Simulation summary

Q: What does r²SCAN give for Co2Se3 (space group P21/m) (-0.5% uniaxial strain along [001])?
A: The density of states within about 0.2 eV of the Fermi level is 0.371 states/eV per atom.

Task: estimate the optB88-vdW result for Cd₅Sn₃ (space group P4/mmm).
Answer: density of states within about 0.2 eV of the Fermi level 0.425 states/eV per atom

Task: estimate the r²SCAN result for Ta4VPd (space group Amm2) (+3% uniaxial strain along [100]).
Answer: density of states within about 0.2 eV of the Fermi level 0.913 states/eV per atom, energy relative to the unstrained cell 7.006 meV/atom and uniaxial stress, positive in tension 4.304 GPa

Q: What does LDA give for Cu₂TiN₂ (space group P3̄m1)?
A: The density of states within about 0.2 eV of the Fermi level is 0.149 states/eV per atom.

Task: estimate the PBEsol result for Ni₅CuGa₄ (space group P4/mmm).
Answer: density of states within about 0.2 eV of the Fermi level 0.500 states/eV per atom

Q: What does PBEsol give for iridium monosilicide (IrSi) (space group P2₁/c)?
A: The density of states within about 0.2 eV of the Fermi level is 0.094 states/eV per atom.

Task: estimate the r2SCAN-L result for Co₂Zn₂SnGe (space group Amm2).
Answer: density of states within about 0.2 eV of the Fermi level 0.638 states/eV per atom

Q: What does PBEsol give for Ta7W (space group Cmmm) (+2% uniaxial strain along [100])?
A: The density of states within about 0.2 eV of the Fermi level is 1.183 states/eV per atom, the energy relative to the unstrained cell is 3.636 meV/atom and the uniaxial stress, positive in tension is 3.355 GPa.

Task: estimate the OFR2 result for Nb₅W₄ (space group I4/mmm).
Answer: density of states within about 0.2 eV of the Fermi level 0.773 states/eV per atom

Q: What does SOGGA11 give for Sc₃ZrNi₂ (space group P4/mmm) (lattice parameters set to Sc₃ZrPd₂ values)?
A: The density of states within about 0.2 eV of the Fermi level is 1.169 states/eV per atom.

Task: estimate the LDA result for NiAs-type TiTe (space group P63/mmc).
Answer: density of states within about 0.2 eV of the Fermi level 0.754 states/eV per atom and mean Fermi velocity 2.075 10⁵ m/s

Task: estimate the MGGAC result for TiRh₄Zn₂Ge (space group P4/mmm) ((001) in-plane biaxial strain of -2%).
Answer: density of states within about 0.2 eV of the Fermi level 0.228 states/eV per atom

Task: estimate the HSE06 result for MoPd (space group Pmma) ((100) in-plane biaxial strain of +4.5%).
Answer: density of states within about 0.2 eV of the Fermi level 0.538 states/eV per atom and mean Fermi velocity 5.511 10⁵ m/s

Task: estimate the HSE06 result for InB3N3P (space group Amm2) (at 6 GPa).
Answer: density of states within about 0.2 eV of the Fermi level 0.234 states/eV per atom

Q: What does r2SCAN+rVV10 give for Hf₂NbSe₃Te₃ (space group P3m1) ((0001) plane strained biaxially by +2%, remaining dimensions unchanged)?
A: The density of states within about 0.2 eV of the Fermi level is 0.428 states/eV per atom and the mean in-plane stress, positive in tension is 2.148 GPa.

Task: estimate the BEEF-vdW result for ScPd₆Bi (space group P4/mmm).
Answer: density of states within about 0.2 eV of the Fermi level 0.358 states/eV per atom

Q: What does LDA give for BaRu₂Ga₅ (space group Immm)?
A: The density of states within about 0.2 eV of the Fermi level is 0.555 states/eV per atom.

Task: estimate the PBEsol result for MgScIr4 (space group F-43m) (+1% uniaxial strain along [111]).
Answer: density of states within about 0.2 eV of the Fermi level 0.895 states/eV per atom, energy relative to the unstrained cell 1.475 meV/atom and uniaxial stress, positive in tension 2.898 GPa

Q: What does r2SCAN+D3(BJ) give for neodymium tritelluride (NdTe₃) (space group Cmcm)?
A: The density of states within about 0.2 eV of the Fermi level is 0.262 states/eV per atom, the spin polarisation near the Fermi level is 25.35 % and the largest spin moment on one atom is 2.783 μB.

Q: What does PBEsol give for Ti2Ag2CoCuAl2 (space group P-4m2)?
A: The density of states within about 0.2 eV of the Fermi level is 0.587 states/eV per atom, the spin polarisation near the Fermi level is -10.10 %, the magnetocrystalline anisotropy (positive for an easy axis) is 0.001 meV/atom, the magnetocrystalline anisotropy per volume (positive for an easy axis) is 0.016 MJ/m³, the orbital moment of the most magnetic element is 0.024 μB and the shear modulus (Hill average) is 35.88 GPa.

Task: estimate the r²SCAN result for MgMnGe (space group P4/nmm).
Answer: density of states within about 0.2 eV of the Fermi level 0.466 states/eV per atom, spin polarisation near the Fermi level -16.33 % and largest spin moment on one atom 3.503 μB
Experimentally, it has an ordered moment of 3.3 μB (powder, for Mn, 2 K, neutron diffraction).

Task: estimate the BEEF-vdW result for Al₄Sb₃Se (space group Cmmm).
Answer: density of states within about 0.2 eV of the Fermi level 0.427 states/eV per atom

Task: estimate the LDA result for ThFe2Si2 (space group I4/mmm) (-3.6% uniaxial strain along [100]).
Answer: density of states within about 0.2 eV of the Fermi level 0.637 states/eV per atom

Task: estimate the LDA result for In3As2Sb (space group Immm) (+2% biaxial strain in the (001) plane).
Answer: density of states within about 0.2 eV of the Fermi level 0.557 states/eV per atom, energy relative to the unstrained cell 5.073 meV/atom and mean in-plane stress, positive in tension 1.718 GPa

Q: What does HSE06 give for BaPbBi2 (space group Cmcm)?
A: The density of states within about 0.2 eV of the Fermi level is 0.325 states/eV per atom.

Task: estimate the r²SCAN result for PtPd₆Ag (space group P4/mmm).
Answer: density of states within about 0.2 eV of the Fermi level 1.685 states/eV per atom

Task: estimate the SG4 result for CaIrPb2 (space group Cmcm) (+2% biaxial strain in the (001) plane).
Answer: density of states within about 0.2 eV of the Fermi level 0.519 states/eV per atom

Task: estimate the PBEsol result for Ti₃Rh₂Cu₂Al (space group Pmm2) ((001) in-plane biaxial strain of +0.8%).
Answer: density of states within about 0.2 eV of the Fermi level 0.903 states/eV per atom, energy relative to the unstrained cell 0.248 meV/atom and mean in-plane stress, positive in tension 0.443 GPa

Q: What does PBEsol give for Hg₈Ag (space group I4/mmm)?
A: The density of states within about 0.2 eV of the Fermi level is 0.307 states/eV per atom.

Q: What does TPSS give for NaRuO₃ (space group P2₁/m)?
A: The density of states within about 0.2 eV of the Fermi level is 0.386 states/eV per atom, the spin polarisation near the Fermi level is 96.52 % and the largest spin moment on one atom is 0.597 μB.

Q: What does optB88-vdW+SOC give for NpPt (space group Cmcm) ((001) in-plane biaxial strain of +1%)?
A: The density of states within about 0.2 eV of the Fermi level is 2.762 states/eV per atom, the largest spin moment on one atom is 3.232 μB and the largest orbital moment on one atom, in size is 3.264 μB.

Q: What does vdW-DF-C09 give for BaFeN3 (space group Pmc21)?
A: The density of states within about 0.2 eV of the Fermi level is 0.285 states/eV per atom.